Simulation summary

formula  space group  system  experiment  method  cell volume per atom [Å³ per atom]
thallium indium disulfide-III  -  +2% (11-20) biaxial strain  unstrained TlInS2 (P63/mmc): volume = 23.43 Å³/atom (diffraction)  MACE-MPA-0 (machine-learned potential)  25.4
BiTaS2Se2  P3m1  P = 1.5 GPa  -  PBE+D3(BJ)  21.6